Calculated properties

monocalcium aluminate (CaAl<sub>2</sub>O<sub>4</sub>) (space group P2<sub>1</sub>/m) | DD-PBE0 | computed widest band gap in the vicinity of the Fermi level 8.403 eV | computed energy gap between occupied and unoccupied states 8.403 eV
Pb<sub>6</sub>SnSe<sub>2</sub>Te<sub>5</sub> (space group I4mm), As<sub>Te</sub> (site 1 of 5), with 20% arsenic | DFT-HSE06 | computed widest band gap in the vicinity of the Fermi level 0.544 eV | computed energy gap between occupied and unoccupied states 0.000 eV
elpasolite Rb<sub>2</sub>NaCuF<sub>6</sub>, Au<sub>Cu</sub>, 1 of 4 replaced | DD-r2SCANH (remark: doubtful) | computed widest band gap in the vicinity of the Fermi level 5.079 eV
Ga<sub>8</sub>As<sub>5</sub>Sb<sub>3</sub> (space group P-4) | B3PW91 | computed widest band gap in the vicinity of the Fermi level 1.129 eV | computed energy gap between occupied and unoccupied states 1.129 eV
GaAl<sub>3</sub>P<sub>2</sub>Sb<sub>2</sub> (space group Cm) | MGGAC | computed widest band gap in the vicinity of the Fermi level 1.405 eV | computed energy gap between occupied and unoccupied states 1.405 eV
InGa<sub>4</sub>P<sub>2</sub>As<sub>3</sub> (space group I-4m2) | BEEF-vdW | computed widest band gap in the vicinity of the Fermi level 0.652 eV | computed energy gap between occupied and unoccupied states 0.652 eV
BeCu<sub>2</sub>Cl<sub>4</sub> (space group I-42m) | GW (G0W0@r2SCAN) | computed widest band gap in the vicinity of the Fermi level 3.888 eV | computed energy gap between occupied and unoccupied states 3.888 eV
thortveitite-type indium disilicate | DFT-HSE06 | computed widest band gap in the vicinity of the Fermi level 4.716 eV | computed energy gap between occupied and unoccupied states 4.716 eV
alpha-copper(II) orthovanadate (space group P-1), Be<sub>Cu</sub> (5-fold site), 1 of 6 replaced | DFT-HSE06 | computed widest band gap in the vicinity of the Fermi level 2.823 eV | computed energy gap between occupied and unoccupied states 2.823 eV | M<sub>tot</sub> per cell 5 Bohr magnetons | maximum spin magnetic moment on a single atom 0.771 Bohr magnetons [experimental value: undoped Cu3V2O8 (P-1): band gap 2.18 eV (powder, diffuse reflectance)]
gallium antimonide (GaSb), W<sub>Ga</sub>, 1 of 16 replaced | DFT-HSE06 | computed widest band gap in the vicinity of the Fermi level 0.504 eV | computed energy gap between occupied and unoccupied states 0.000 eV [experimental value: undoped GaSb (cubic, F-43m): band gap 0.7 eV (300 K)]
KZnP (space group P-6m2) | TPSSh | computed widest band gap in the vicinity of the Fermi level 1.441 eV | computed energy gap between occupied and unoccupied states 1.441 eV
B<sub>3</sub>P<sub>2</sub>Sb (space group Imm2), Ga<sub>B</sub> (next to 3 P and 1 Sb), 1 of 27 replaced | DFT-r2SCAN | computed widest band gap in the vicinity of the Fermi level 0.715 eV | computed energy gap between occupied and unoccupied states 0.715 eV
wurtzite CdS (space group P63mc) | DFT-HSE06 | computed widest band gap in the vicinity of the Fermi level 2.214 eV | computed energy gap between occupied and unoccupied states 2.214 eV [experimental value: band gap 2.42 eV (hexagonal)]
CaBi<sub>2</sub>O<sub>6</sub> (space group P-31m) | LAK | computed widest band gap in the vicinity of the Fermi level 1.593 eV | computed energy gap between occupied and unoccupied states 1.593 eV
La<sub>3</sub>AgO<sub>6</sub> (space group P2/m), Ra<sub>La</sub> (6-fold site), 1 of 12 replaced | DFT-PBEsol (remark: doubtful: the moment doesn't fit the electron count, so bands are partly filled on this k-mesh) | computed widest band gap in the vicinity of the Fermi level 1.100 eV | computed energy gap between occupied and unoccupied states 0.000 eV
HfPtS<sub>2</sub>Se<sub>2</sub> (space group P3m1) | rVV10 | computed widest band gap in the vicinity of the Fermi level 0.318 eV | computed energy gap between occupied and unoccupied states 0.318 eV
rubidium hexafluorozirconate (Rb<sub>2</sub>ZrF<sub>6</sub>) (space group P-3m1) | DFT-HSE06 | computed widest band gap in the vicinity of the Fermi level 9.238 eV | computed energy gap between occupied and unoccupied states 9.238 eV
In<sub>3</sub>Ga<sub>3</sub>P<sub>4</sub>As<sub>2</sub> (space group Pmm2), O<sub>i</sub><sup>0</sup>, supercell of 24 atoms | DFT-HSE06 | computed widest band gap in the vicinity of the Fermi level 1.410 eV | computed energy gap between occupied and unoccupied states 1.410 eV
LiF<sub>2</sub>H (space group R-3m), V<sub>Li</sub><sup>0</sup>, supercell of 32 atoms | DFT-PBEsol | computed widest band gap in the vicinity of the Fermi level 8.063 eV | computed energy gap between occupied and unoccupied states 0.000 eV
ZrTiNi<sub>2</sub>Ge<sub>2</sub> (space group R3m), Nb<sub>Zr</sub>, 1 of 4 replaced | r2SCAN+rVV10 | computed widest band gap in the vicinity of the Fermi level 0.826 eV | computed energy gap between occupied and unoccupied states 0.000 eV
CsRbAuP (space group Amm2) | SCAN+rVV10 | computed widest band gap in the vicinity of the Fermi level 0.908 eV | computed energy gap between occupied and unoccupied states 0.908 eV
Mg<sub>2</sub>AgO<sub>6</sub>I (space group R3) | TM | computed widest band gap in the vicinity of the Fermi level 1.811 eV | computed energy gap between occupied and unoccupied states 0.882 eV
Ag<sub>2</sub>SiS<sub>3</sub> (space group Cmc2<sub>1</sub>) | DD-r2SCANH | computed widest band gap in the vicinity of the Fermi level 2.755 eV | computed energy gap between occupied and unoccupied states 2.755 eV
SrTeO3 (space group P21/c), P substituting for O (site 3 of 3), 1 in 24 | r2SCAN+rVV10 | computed widest band gap in the vicinity of the Fermi level 1.789 eV | computed energy gap between occupied and unoccupied states 0.970 eV